Li2CaY3S6 (space group C2/m) / r2SCAN+SOC / V/N: 21.0 Å³ per atom
monoclinic C3H3BrN2O3 (space group P21/m), at a pressure of 2 GPa / PET-OMat-S+D3(BJ) (machine-learned potential) / V/N: 10.7 Å³ per atom
chalcopyrite CuGaTe2 (space group I-42d), +1% uniaxial strain along [110] / DFT-PBEsol / V/N: 26.9 Å³ per atom
rhombohedral Sc5AlGaN7 (space group R3m), -1.5% (0001) biaxial strain / DFT-PBEsol / V/N: 10.3 Å³ per atom
tetragonal Ta4Ru5 (space group I4/mmm) / DFT-r2SCAN / V/N: 15.6 Å³ per atom
tetragonal ordered Sn0.5Ge1.5C3 (space group I-4m2) / TPSS / V/N: 11.8 Å³ per atom
trigonal Mg2NbO3 (space group P-3m1) / PET-OMat-S (machine-learned potential) / V/N: 10.1 Å³ per atom
tetragonal Ag12In3Sn (space group P4/mmm) / HSEsol / V/N: 17.9 Å³ per atom
monoclinic silicon monotelluride (space group Cm) / r2SCAN+rVV10 / V/N: 30.8 Å³ per atom
orthorhombic Ca2PtPdPb4 (space group Amm2) / DFT-r2SCAN / V/N: 25.2 Å³ per atom
AuAg3 (space group Pmm2) / AM05 / V/N: 17.0 Å³ per atom
trigonal Pt9LiAg2 (space group P-3m1), +1.6% (0001) biaxial strain / SevenNet-0 (machine-learned potential) / V/N: 15.9 Å³ per atom
rock salt indium monotelluride, under uniaxial strain of -2.4% in the [111] direction / AM05 / V/N: 29.6 Å³ per atom [measured: unstrained InTe (Fm-3m): volume = 29.22 Å³/atom (diffraction)]
rock-salt YN (space group Fm-3m) / DFT (LDA) / V/N: 13.9 Å³ per atom [measured: volume = 14.65 Å³/atom (diffraction)]
tetragonal Ba2CdIn7 (space group P-4m2) / DFT-r2SCAN / V/N: 29.9 Å³ per atom
RbMgAgTe2 (space group I-4m2) / AM05 / V/N: 31.7 Å³ per atom
trigonal ZrSn2Se6 (space group P-31c) / rev-vdW-DF2 / V/N: 26.3 Å³ per atom
trigonal Sr3Sc3Ge2NbO14 (space group P321) / DFT-HSE06 / V/N: 14.3 Å³ per atom
tetragonal sodium niobate (space group P4mm) / DFT-HSE06 / V/N: 12.3 Å³ per atom [measured: NaNbO3 (Pbcm): volume = 11.88 Å³/atom (diffraction)]
L12-ordered Au3Cu / rMS-RPBEl / V/N: 15.8 Å³ per atom [measured: volume = 15.58 Å³/atom (diffraction)]
SrMg2Au2Al2 (space group R-3m) / HISS / V/N: 22.5 Å³ per atom
tetragonal TaSbRh6 (space group P4/mmm), under uniaxial strain of -2.4% in the [110] direction / DFT-HSE06 / V/N: 14.4 Å³ per atom
tetragonal SrMgTi2N4 (space group P4mm) / DFT-HSE06 / V/N: 13.3 Å³ per atom
triclinic AlGa4NP4 (space group P1), -1.6% (001) biaxial strain / GFN1-xTB (tight binding) / V/N: 19.7 Å³ per atom